DFT results

AcO(NO3) in Pmmn by r²SCANh -> calculated band gap Eg 3.8 eV
Ba5Ta2O9Cl2 in P63/mmc by DD-r²SCANH with spin-orbit coupling -> calculated band gap Eg 6.5 eV
Li3RhH6 in P21/c by r²SCAN -> calculated band gap Eg 3.7 eV
K3Ag2AuBi2 in C2/m by HSE -> calculated band gap Eg 1.3 eV
CaSO4 (anhydrous calcium sulfate) in I41/a by evGW0 -> calculated band gap Eg 10.2 eV
HfZr2O6 in P42/nmc by r²SCAN -> calculated band gap Eg 4.7 eV
Ti6Si2B in P-62m by GGA-PBE -> calculated band gap Eg 0.0 eV
BaSF in C2/m by r²SCAN+rVV10 -> calculated band gap Eg 2.7 eV [experiment: band gap = 2.7 eV (optical reflectance)]
NaVSi2O6 pyroxene by r²SCAN -> calculated band gap Eg 1.1 eV
BeP2O4F4 in I-4 by HSE -> calculated band gap Eg 8.3 eV
ScAlTe3 in R3m by HSE -> calculated band gap Eg 1.1 eV
(P4N4Br8)(Br2)2 in P-1 by HSE -> calculated band gap Eg 3.5 eV
BaLu2O4 in Pnma by r²SCAN -> calculated band gap Eg 3.5 eV
PbSe (lead monoselenide) in R3m by r²SCAN+rVV10 -> calculated band gap Eg 0.4 eV [experiment: PbSe (Fm-3m): band gap = 0.27 eV (powder, diffuse reflectance)]
Sc4(SO4)5(S2O3) in P1 by r²SCAN -> calculated band gap Eg 3.8 eV
La4Cr3Ru3O18 in P-3 by r²SCAN -> calculated band gap Eg 0.5 eV